Simulation summary

| compound | symmetry | case | functional | remark | calculated E$_g$ [eV] | experiment |
|---|---|---|---|---|---|---|
| Al$_3$GaO$_6$ | #146 | +2% biaxial strain parallel to (0001) | GW (G₀W₀@PBE) | - | 6.75 | Al3GaO6 (alloy, R-3c): band gap 7.88 eV (film, XPS energy-loss onset) |
| AlNbO$_4$ (aluminium niobate) | #44 | +3% (001) biaxial strain, out-of-plane dimension fixed | GGA-PBEsol | - | 3.50 | - |
| WSTe | #160 | - | r2SCAN+rVV10 | - | 0.77 | - |
| GeSi$_7$ | #6 | +1.2% axial strain in the [001] direction | GGA-PBEsol | doubtful: the gap is so narrow that the bands may be crossed or inverted | 0.08 | - |
| tetragonal barium titanium oxide | - | - | HSE06 | - | 3.33 | band gap 3.2 eV (tetragonal, approximate) |
| Cu$_2$PbNP | #123 | - | GGA-PBE | - | 0.00 | - |
| Sc$_3$BN$_4$ | #6 | - | PBE0 | - | 2.27 | - |
| ScZnInO$_4$ | #160 | sheared by +4.5% between the [0001] and [11$\bar{2}$0] axes | mBJ | - | 3.40 | - |
| SnSi$_5$C$_6$ | #5 | under an applied pressure of 10 GPa | LDA | - | 1.34 | - |
| Li$_2$ClBr | #156 | +2% biaxial strain parallel to (0001) | revPBE+D3(BJ) | - | 5.62 | - |
| TiNbO4 | Cmmm | -2.25% uniaxial strain along [100] | GGA-PBE | - | 0.00 | - |
| cubic perovskite barium tin oxide | - | - | GW (G₀W₀@PBE) | - | 1.41 | band gap 3.1 eV (perovskite) |
| CoNiSi$_4$ | #123 | +1% axial strain in the [001] direction | r²SCAN | - | 0.00 | - |
| Pb$_3$Hf$_2$SnO$_9$ | #156 | - | GGA-PBEsol | - | 2.97 | - |
| Nb$_5$MoN$_6$ | #38 | +2% axial strain in the [010] direction | r²SCAN | - | 0.00 | - |
| W$_2$Mo$_3$ | #12 | - | optB86b-vdW | - | 0.00 | - |
| ZnSeCl | #11 | constrained to the ZnSCl lattice | LDA | - | 0.00 | - |
| calcite-type GaBO3 | R-3c | - | HSE06@PBE | - | 5.55 | - |
| AlB$_3$N$_4$ | #44 | under an applied pressure of 2 GPa | PBE0@PBE | - | 4.33 | - |
| SiGe$_7$ | #38 | - | GGA-PBE | - | 0.00 | - |
| NaFeO$_2$ (sodium ferrite) | #12 | +2% biaxial strain parallel to (001) | GGA-PBEsol | - | 0.00 | - |
| Cd4SSeTe2 | P3m1 | - | GGA-PBE | doubtful: the gap is so narrow that the bands may be crossed or inverted | 0.13 | - |
| InGaAl2N4 | Cm | +3% uniaxial strain along [001] | GLLB-SC | - | 2.60 | - |
| A15 trivanadium silicide | #223 | - | PW91 | - | 0.00 | band gap 0 eV (a metal, no gap) |
| Sc$_2$Cd$_3$SnO$_8$ | #8 | +2% axial strain in the [001] direction | r²SCAN | - | 1.52 | - |
| YScGaN$_3$ | #107 | - | r²SCAN | - | 1.04 | - |
| Cu3Au-type Ni$_3$In | - | - | rSCAN | - | 0.00 | Ni3In (P63/mmc): band gap 0 eV (a metal, no gap) |
| ThCr2B6 | Immm | -3% uniaxial strain along [001] | GGA-PBEsol | - | 0.00 | - |
| ZrNiSi2 | Pmn21 | -1% biaxial strain in the (010) plane | AM05 | - | 0.00 | - |
| Sn$_4$SeTe$_7$ | #156 | - | HSEsol | - | 0.00 | - |
| CrMnSe$_2$ | #44 | constrained to the CrMnTe$_2$ lattice | LDA | - | 0.00 | - |
| VSSe | - | sheet, +0.5% biaxial strain in its plane | PBE+U | - | 0.15 | - |